C12H14N4S2 (P-1): theory against experiment

Volume. Calculations give 9.91 Å³/atom with r2SCAN+rVV10. In the lab it is 10.66 Å³/atom (293 K, diffraction).